DFT results

hexagonal Sr₂KAsBr₂ in P6̄m2 | PBEsol | V/N: 33.3 Å3/atom
NaSbSeTe, sheet, +2.4% uniaxial strain along a shortest lattice vector | RPBE | VBM depth below vacuum: 5.09 eV
hexagonal ReB₂, at p = 8 GPa | LAK | density of states within about 0.2 eV of the Fermi energy: 0.198 states/eV per atom
orthorhombic Co₃ZrSi₄ in Pmm2, keeping the ZrTi₃Si₄ lattice | PBE | density of states within about 0.2 eV of the Fermi energy: 0.728 states/eV per atom | spin polarization near the Fermi level: -30.73 % | maximum site-projected spin moment: 1.083 μ_B
orthorhombic ordered AlP₀.₂₅As₀.₇₅ in Amm2 | mBJ | calculated lowest direct band-gap energy E_dir: 2.193 eV
monoclinic FeKSe₂ in C2/c | PBEsol | cell parameter a: 7.119 angstrom | unit-cell edge length b: 11.53 angstrom | lattice parameter c: 5.424 angstrom | volumetric mass density: 4.091 g cm⁻³ | ⟨dNN⟩: 2.566 angstrom | β angle of the conventional unit cell: 112.7 deg
triclinic Li₃Te₄TaO₁₂ in P1 | GLLB-SC | electron effective mass: 1.34 m0
orthorhombic In₂Ag₉Au in Cmmm, +0.8% strain applied along the [100] axis | r²SCAN | density of states within about 0.4 eV of the Fermi energy: 0.280 states/eV per atom | longitudinal stress in uniaxial tension (+) or compression (−): 0.890 GPa
orthorhombic Fe₂BaS₃ in Cmcm | PBE | density of states within about 0.4 eV of the Fermi energy: 0.591 states/eV per atom
monoclinic Cu₃AgAs₄S₄ in Pm, (001)-plane biaxial strain: -1% | PBEsol | distance from copper to the furthest atom in its first coordination sphere: 2.387 angstrom | strain component in the direction normal to (001): 0.851 %
trigonal PtSnS₄ in P3̄m1 | GW (G₀W₀@PBE) | calculated lowest direct band-gap energy E_dir: 1.933 eV
Na2LiSbO4 in P-6m2, +1% biaxial strain in the (0001) plane, other dimensions held | MACE-MPA-0 (machine-learned potential) | elastic strain energy: 1.473 meV per atom | mean biaxial stress (tension positive): 1.704 GPa
orthorhombic AlAuTeSe in Pmm2, at p = 6 GPa | vdW-DF-C09 | V/N: 21.7 Å3/atom
rhombohedral Zr₃HfCN₃ in R3m, (0001)-plane biaxial strain: -1.2% | PBE | density of states within about 0.2 eV of the Fermi energy: 0.288 states/eV per atom | elastic strain energy: 5.447 meV per atom | mean biaxial stress (tension positive): -5.901 GPa
trigonal MnCoNa₂O₄ in P3̄m1 | SevenNet-0 (machine-learned potential) (remark: without LO-TO splitting) | highest phonon wavenumber at q = 0 (without LO–TO splitting): 473 cm^-1
monoclinic Si₂CO₆ in C2, (001)-plane biaxial strain: -1% | PBE0@PBE | calculated lowest direct band-gap energy E_dir: 9.494 eV
cubic GaAs | PBEsol+D3 | Poisson's ratio (Hill): 0.249 | empirically estimated Vickers hardness: 6.457 GPa | polycrystalline longitudinal sound velocity: 4.926 km/s | transverse sound velocity vt of the polycrystalline aggregate: 2.848 km/s | elastic Debye temperature θD: 332.0 K; vs expt.: Poisson's ratio 0.24, Knoop hardness 750 kgf/mm² (300 K), longitudinal speed of sound 5.15 km/s (acoustic velocity for backward Brillouin scattering), transverse speed of sound 3.35 km/s (300 K), Debye temperature 344 K (0 K)
Al₂ZnO₄ spinel in Fd3̄m, (001)-plane biaxial strain: -2.4% | PBE (remark: doubtful: the differences between the cells may be largely numerical noise or rounding) | hole effective mass (harmonic mean over directions): 1.216 m0
SiO2 in P1, -3.6% biaxial strain in the (001) plane | non-SCC DFTB (tight binding) | V/N: 15.3 Å3/atom; vs expt.: unstrained SiO2 (P1): volume 14.74 Å³/atom (diffraction)
SbNbAs2Cl2 in P-6m2 | rSCAN | density of states within about 0.2 eV of the Fermi energy: 0.516 states/eV per atom
LaGaGe in P-6m2 | LAK | Fermi velocity averaged over the Fermi surface: 4.442 10⁵ m/s
rhombohedral Pt₃YB in R3̄m | r²SCAN | V/N: 16.1 Å3/atom
YSc2N3 in P-3m1, -3% biaxial strain in the (0001) plane | MACE-MPA-0 (machine-learned potential) | V/N: 12.0 Å3/atom
hexagonal ordered W₀.₅Mo₀.₅S₂ in P6̄m2 | PBE0@PBE | calculated lowest direct band-gap energy E_dir: 2.785 eV; vs expt.: W0.5Mo0.5S2 (alloy, P63/mmc): smallest direct gap 1.86 eV (300 K, A exciton transition energy, exciton binding not added)
rhombohedral VTiO₃ in R3̄ | RPBE (remark: not the ground state) | maximum site-projected spin moment: 1.283 μ_B
rhombohedral HgZnSeTe in R3m | PET-OMat-S (machine-learned potential) | Voigt–Reuss–Hill shear modulus: 16.58 GPa | isotropic Young's modulus in the Voigt–Reuss–Hill (VRH) scheme: 43.79 GPa | elastic stiffness c11: 63.85 GPa | elastic stiffness c12: 27.88 GPa | elastic stiffness c13: 26.50 GPa | elastic stiffness c33: 78.62 GPa
monoclinic Nb₄TiZrN₆ in C2, at p = 6 GPa | r²SCAN | density of states within about 0.4 eV of the Fermi energy: 0.352 states/eV per atom
Al4GaP4Sb in Cm, -1.5% biaxial strain in the (001) plane | PET-OMAD-S (machine-learned potential) | V/N: 21.5 Å3/atom
hexagonal Ni₆NbHf in P6̄m2 | PBE | density of states within about 0.2 eV of the Fermi energy: 0.583 states/eV per atom
trigonal AlTi₂Y₃O₉ in P3̄m1 | MACE-MPA-0 (machine-learned potential) | ΔEf: -3.18 eV atom⁻¹
orthorhombic In₃P₂As in C222 | GFN1-xTB (tight binding) | wavenumber of the lowest-lying optical phonon at the Brillouin zone centre (negative if imaginary): 39.32 cm^-1
B1 InN | GFN1-xTB (tight binding) (remark: without LO-TO splitting) | highest phonon wavenumber at q = 0 (without LO–TO splitting): 256 cm^-1; vs expt.: InN (F-43m): highest zone-centre phonon 457 cm⁻¹ (film, Raman scattering)